crystal, symmetry, case, lab value, method, remark, result
Br1 Rh1 Se1, "P3m1, #156", -, -, DFT-LDA, without LO-TO splitting, maximum zone-center phonon frequency (no LO-TO splitting) 289 cm-1
In1 Te2, "P-3m1, #164", -, -, HSEsol, -, calculated bandgap 0.00 eV
Pd1 Sn2 Sr1, "Cmcm, #63", -, -, GGA-PBEsol, -, wavenumber of the lowest-lying optical phonon at the Brillouin zone centre (negative if imaginary) 34.22 cm-1
Ba1 O2 Zn1, "P3₁21, #152", "(10-10) biaxial strain, ε = -0.8%", "unstrained Ba1 O2 Zn1 (P3121): a = 5.927, c = 6.707 Å (diffraction)", HSE, -, unit-cell edge length c 6.677 Å; density 5.817 g/cm^3; ⟨dNN⟩ 2.108 Å; shortest bond length from Zn to its first coordination sphere 1.929 Å; longest Zn–X distance (X = first-shell neighbor) 2.031 Å; out-of-plane strain ε⊥ for the (10-10) orientation 0.833 %